Computed values

Q: What does MS-PBEl give for La₄Bi₃Te in Pmmm, orthorhombic (remark: doubtful: it includes the strain energy of another functional's geometry)?
A: The relative energy E_rel (reference: I4/mmm ordering) is 2.410 meV per atom.

Task: estimate the GW (G₀W₀@HSE06) result for As₂SnTeSe₄ in P1, triclinic.
Answer: calculated bandgap energy 1.64 eV

Q: What does WC give for TaPt₆Ga in P4/mmm, tetragonal?
A: The average DOS within approximately ±0.2 eV of the Fermi level is 0.207 states/eV per atom.

Q: What does PET-OMat-S (machine-learned potential) give for Hf5SnSi2 in I4/mcm?
A: The arithmetic mean of the Voigt and Reuss shear moduli is 62.86 GPa, the E_Hill is 161.3 GPa, the C11 is 224.1 GPa, the C12 is 61.87 GPa, the C13 is 94.96 GPa and the C33 is 166.8 GPa.

Task: estimate the rVV10 result for Pb₂VMo₂Se₁₀ in P-3m1, trigonal.
Answer: average DOS within approximately ±0.4 eV of the Fermi level 0.767 states/eV per atom, spin polarization near E_F 16.89 % and largest on-site spin moment 1.291 Bohr magnetons

Task: estimate the LDA result for chlorine in Cmce, orthorhombic (under 3 GPa).
Answer: lowest Γ-point phonon frequency excluding acoustic modes (imaginary reported as negative) 48.39 cm⁻¹

Task: estimate the r2SCAN result for Cu₃AsS₂Se₂ in Fmm2, orthorhombic ((100) biaxial strain, ε_∥ = +2.4%, ε_⊥ = 0).
Answer: average DOS within approximately ±0.2 eV of the Fermi level 0.240 states/eV per atom and average in-plane stress (σ_xx + σ_yy)/2 (tensile > 0) 3.780 GPa

Experimentally, Au3Mg (Cmcm) has a volume of 16.92 Å³/atom (diffraction).
Q: What does OFR2 give for Au3Mg in I4/mmm?
A: The volume is 16.9 Å^3/atom.